Computed values

1. monoclinic Ti-Ta-W compound TiTa2W3 (space group P2/m, #10), (100) biaxial strain, ε = +2.4%: PET-MAD-S 1.6 (machine-learned potential) average volume per atom 17.1 Å^3/atom
2. orthorhombic tantalum niobium phosphide (TaNbP2) (space group Pmm2, #25), uniaxial strain ε = -2% along [010]: DFT-PBEsol average volume per atom 15.4 Å^3/atom
3. TiNbGa2 (space group Pmmm): DFT (LDA) unit cell dimension a 2.788 Å, lattice parameter b 3.921 Å, c-axis length 5.543 Å, crystal density 7.680 g/cm^3, mean nearest-neighbour distance 2.738 Å, min. Ga–1NN distance 2.710 Å
4. tetragonal Rh-Hg-Pb compound RhHgPb4 (space group I422, #97), uniaxial strain ε = +0.75% along [100]: DFT (r2SCAN) electronic density of states near the Fermi level (within about 0.2 eV) 0.555 states/eV per atom, strain energy 0.166 meV/atom, axial stress under uniaxial loading (tensile positive) 0.303 GPa
5. tetragonal Zr-Cd compound ZrCd2 (space group I4/mmm, #139), (001) biaxial strain, ε = -1.5%: revTPSS electronic density of states near the Fermi level (within about 0.2 eV) 0.625 states/eV per atom, mean Fermi velocity ⟨vF⟩ 5.607 10⁵ m/s
6. cesium fluoride (CsF), 2D slab: WC IP 5.15 eV
7. rhombohedral copper chromium sulfide (CuCrS2) (space group R3m, #160), (0001) biaxial strain, ε = +2%: PET-OMat-S (machine-learned potential) average volume per atom 16.9 Å^3/atom; vs experiment: unstrained CuCrS2 (R3m): volume = 16.20 Å³/atom (4 K, diffraction)
8. monoclinic titanium molybdenum silicide (Ti3Mo3Si5) (space group Cm, #8): DFT-PBE (remark: doubtful: it includes the strain energy of another functional's geometry) ΔHf -0.10 eV atom⁻¹